| crystal | space group | case | theory | remark | result | observed |
|---|---|---|---|---|---|---|
| ZrSHBr | #8 | - | r2SCAN+D3(BJ) | - | mean atomic volume 18.0 Å3/atom | - |
| MgZn2Te3 | #157 | - | MN12-SX | - | calculated smallest direct gap 2.206 eV | - |
| anatase-type stannic oxide | - | - | rigid-ion Morse (force field) | without LO-TO splitting | highest phonon wavenumber at q = 0 (without LO–TO splitting) 773 cm^-1 | SnO2 (rutile, P42/mnm): highest zone-centre phonon 782 cm⁻¹ (single crystal, B2g, Raman active) |
| Rb2TeO2F4 | #87 | -2.4% uniaxial strain along [001], other dimensions held | r2SCAN meta-GGA | - | εs 4.9 | - |
| AgTi2As3 | #115 | - | GGA-PBEsol | - | mean atomic volume 16.8 Å3/atom | - |
| LiCuP2 | C2/m | - | GGA-PBEsol | - | mean atomic volume 17.0 Å3/atom | - |
| NaCl-type magnesium telluride | - | +1.5% biaxial strain in the (111) plane | r2SCAN meta-GGA | - | calculated smallest direct gap 2.657 eV | unstrained MgTe (F-43m): band gap 3.5 eV (quoted in the Experimental column of Table 1) |
| ZnYSn2 | #123 | - | HSE06 hybrid DFT | - | formation energy from the elements -0.45 eV/atom | - |
| RhSn2 | #140 | +1% biaxial strain in the (001) plane | HSE06 hybrid DFT | without LO-TO splitting | highest phonon wavenumber at q = 0 (without LO–TO splitting) 237 cm^-1 | - |
| SrCaZnAs2 | Cmc21 | - | BEEF-vdW | - | formation energy from the elements -1.00 eV/atom | - |
| kesterite copper zinc tin selenide | #82 | +1% biaxial strain in the (100) plane, other dimensions held | r2SCAN meta-GGA | without LO-TO splitting | highest phonon wavenumber at q = 0 (without LO–TO splitting) 219 cm^-1 | unstrained Cu2ZnSnSe4 (I-4): highest zone-centre phonon 236 cm⁻¹ (powder, Raman) |
| Ca4PbTe5 | #139 | - | r2SCAN meta-GGA | without LO-TO splitting | highest phonon wavenumber at q = 0 (without LO–TO splitting) 187 cm^-1 | - |
| CsCdAs | #129 | - | GGA-PBEsol | - | bulk elastic modulus 21 GPa | - |
| K2YSbTe4 | #10 | - | r2SCAN meta-GGA | doubtful | orientationally averaged effective hole mass (harmonic average) 0.533 m0 | - |
| RbBaSrO6I | R3 | on the lattice of CsBaSrO6I | GGA-PBEsol | - | average nearest-neighbor distance 2.121 Å; mean distance between the rubidium site and the 9 closest atoms 3.046 Å | - |
| CaInGe | #194 | - | GGA-PBEsol | - | calculated energy band gap 0.00 eV | - |